Simulation summary

* B2 YZn: PET-OMAD-S (machine-learned potential) volume 21.8 Å³/atom [expt.: volume 22.56 Å³/atom (diffraction)]
* cubic Ba1 Bi1 Na1 O6 Ti1 in F-43m, cubic: r2SCAN+D3(BJ)-ATM volume 13.2 Å³/atom
* Fe3RhN in Pm-3m, +1.6% biaxial strain in the (111) plane: DFT-r2SCAN (remark: doubtful) volume 11.4 Å³/atom
* rhombohedral C1 N1 Ti1 V1 in R3m, rhombohedral, -1% uniaxial strain along [1-100]: DFT-PBEsol volume 9.0 Å³/atom
* orthorhombic ordered In0.5Ga0.5As0.5Sb0.5 in Pmm2, orthorhombic, +0.75% biaxial strain in the (001) plane: DFT-PBEsol volume 28.6 Å³/atom
* VO2(B), +1% biaxial strain in the (100) plane: DFT-PBE volume 11.5 Å³/atom [expt.: unstrained VO2 (C2/m): volume 11.42 Å³/atom (diffraction)]
* orthorhombic Ga2 S4 Zn1 in Aem2, orthorhombic: DFT-PBE volume 21.8 Å³/atom
* orthorhombic Al4 Bi1 P2 Sb1 in Pmm2, orthorhombic: PBE+D3(BJ) volume 25.2 Å³/atom
* monoclinic ordered Sn0.4Ge0.6 in Cm, monoclinic: DFT-r2SCAN volume 27.5 Å³/atom
* hexagonal Fe3Sn, spins ferromagnetic: DFT-PBE volume 13.9 Å³/atom [expt.: Fe3Sn (P63/mmc): volume 13.98 Å³/atom (diffraction)]
* PtS2 in P-3m1: rev-vdW-DF2 volume 18.6 Å³/atom [expt.: volume 18.26 Å³/atom (diffraction)]
* monoclinic ordered Sc0.25Al0.25In0.5N in P2/m, monoclinic: DFT-PBEsol volume 11.2 Å³/atom